We ran optB88-vdW on spinel Cr2O4Zn and found that its bulk modulus B_0 is 185 GPa. In experiments on Cr2O4Zn (Fd-3m), the bulk modulus is 183.1 GPa (spinel).

When zinc-blende InSb (F-43m) (on the r2SCAN+rVV10 structure) is calculated with LC-ωPBE, the calculated direct band gap is 4.41 eV. Experimentally, it has a band gap of 0.18 eV (cubic, 300 K).

We ran B3LYP on elpasolite AgBiBr6Cs2 and found that its calculated VBM–CBM gap is 2.62 eV. In experiments on it, the band gap is 1.95 eV (double perovskite).

When MAX-phase AlCCr2 is calculated with MS2, the bulk modulus B_0 is 169 GPa. In the lab, it shows a bulk modulus of 138 GPa (sound velocities).

When omeiite (As2Os) (Pnnm) is calculated with PBEsol, the enthalpy of formation is -0.24 eV/atom.

When karrooite (MgTi2O5) (Cmcm) is calculated with PBEsol, Reuss's bound at 300 K, on the crystal relaxed again in that, the bulk modulus B_0 is 163 GPa. Experiment gives it a bulk modulus of 158 GPa (karrooite (pseudobrookite type), disordered cations, K' fixed at 4, high-pressure X-ray diffraction).

We ran r²SCAN on O2Ru (Pa-3) and found that its local spin moment on Ru is 0.59 Bohr magnetons.

When ErAu (Pm-3m) is calculated with PBE0, the volume per atom is 22.4 Å³ per atom. In the lab, it shows a volume of 22.08 Å³/atom (diffraction).

When half-Heusler DyNiSb is calculated with r²SCAN, the volume per atom is 20.9 Å³ per atom. As measured, it has a volume of 20.92 Å³/atom (diffraction).

When normal spinel Al2MgO4 is calculated with r²SCAN+D4, the length of lattice vector a is 8.064 Å. When it is measured, a = 8.08 Å (fcc, 298 K).

When RbSb (P212121) is calculated with BLYP, the enthalpy of formation is -0.50 eV/atom. As measured, it has a formation enthalpy of -100 kJ/mol (298.15 K, National Bureau of Standards selected value).

When Ba3ClInS4 (I4/mcm) is calculated with optB86b-vdW, the length of lattice vector a is 8.311 Å and the c-axis length is 14.418 Å. Experiment gives it a = 8.361, c = 14.381 Å (296 K, diffraction).